Q: What does r2SCAN give for a (10-10)-oriented ScTi2Mo2Tc2 surface in R-3m, no. 166?
A: The specific surface energy is 2.61 J m-2.

Q: What does r2SCAN give for CsSc2Hf2N5 in R-3m, no. 166?
A: The mean atomic volume is 13.7 Å^3/atom.

Q: What does r2SCAN give for NaGdGe38Se8S32 in P-1, no. 2?
A: The mean atomic volume is 21.8 Å^3/atom.

Task: estimate the HSE06 result for MnSn2O5 in P-1, no. 2.
Answer: maximum local magnetic moment 4.09 Bohr magnetons, net magnetization 0.00 T and FM stabilisation energy against the most favourable competing order -4 meV per magnetic atom

Task: estimate the r2SCAN+rVV10 result for HgW2S4 in R32, no. 155.
Answer: interlayer slip barrier per unit area 0.15 meV/Å^2 and sliding energy barrier (higher value if there are two interlayer gaps) 0.15 meV/Å^2

Q: What does a Pourbaix diagram (r2SCAN+U, with tabulated energies of ions and oxides) give for Fe7CrMo12O48 in R3, no. 146 (pH: 7)?
A: The Pourbaix decomposition energy at pH 7 and 1.23 V is 0.09 eV/atom, the fraction of atoms, not counting oxygen and hydrogen, that pass into solution or the gas phase at pH 7 and a potential of 1.23 V is 65 % and the volume ratio of oxygen-containing solid products to the parent phase at pH 7 and 1.23 V is 0.2.

Q: What does r2SCAN give for Ga3RhO6 in Cm, no. 8?
A: The formation energy per atom is -1.78 eV/atom.

Q: What does r2SCAN give for Ba3ZnO4 in R-3c, no. 167?
A: The formation energy per atom is -2.50 eV/atom.

Q: What does r2SCAN give for Li2Al2W3TeO16 in P2, no. 3?
A: The G is 70 GPa and the elastic modulus is 182 GPa.

Task: estimate the HSE06 with spin-orbit coupling result for Na5In4I9 in I4/mmm.
Answer: calculated VBM–CBM gap 2.32 eV

Task: estimate the r2SCAN result for a (11-2)-oriented Sc5ZrN4 surface in C2/m, no. 12.
Answer: specific surface energy 1.35 J m-2

Task: estimate the PBEsol result for ScNbN2 in R-3m, no. 166.
Answer: net magnetization 0.00 μ_B/atom

Task: estimate the HSE06 result for Zn4Ga3Al5O16 in P2.
Answer: net magnetization 0.00 μ_B/atom

Task: estimate the r2SCAN result for Li3Ta3B8 in R-3m.
Answer: G 61 GPa and elastic modulus 149 GPa

Q: What does HSE06 give for Tl2TiO3 in Pnma?
A: The net magnetization is 0.00 μ_B/atom.

Task: estimate the r2SCAN, with faces that a learned potential relaxed and DFT didn't result for Ta7Al in Im-3m.
Answer: E_f (5 nm NP, from slabs relaxed by MLIP, not DFT) 0.325 eV/atom

Task: estimate the r2SCAN+rVV10 result for a (100)-oriented SnTe surface in P2_13, no. 198.
Answer: specific surface energy 0.36 J m-2

Task: estimate the r2SCAN result for the (100) surface of GdTi4C2O4 in P2/c.
Answer: specific surface energy 1.46 J m-2

Experiment gives CdGeAs2 (I-42d) a bulk modulus of 69.9 GPa (from the measured elastic constants of Hailing et al. 1982).
Q: What does r2SCAN give for CdGeAs2 in Pna2_1, no. 33?
A: The incompressibility is 61 GPa.

Q: What does r2SCAN give for a (210)-oriented ZrCu4Cd surface in F-43m, no. 216?
A: The specific surface energy is 1.91 J m-2.

Task: estimate the r2SCAN result for Sr2Ir6TlGe2Si2As2 in I4/mmm, no. 139 (remark: with spin-orbit coupling).
Answer: energy relative to competing phases 80 meV atom⁻¹

Task: estimate the r2SCAN result for FeHf2N4 in Cmcm, no. 63.
Answer: theoretical density 9.81 g/cm^3, energy relative to competing phases 130 meV atom⁻¹ and cohesive energy 6.38 eV/atom

Q: What does r2SCAN give for a (001)-oriented BaAu2SnSe4 surface in C222_1, no. 20?
A: The specific surface energy is 0.32 J m-2.

Q: What does r2SCAN+rVV10 give for OsAs4 in P21/c?
A: The theoretical density is 8.70 g/cm^3, the energy relative to competing phases is 80 meV atom⁻¹ and the cohesive energy is 4.26 eV/atom.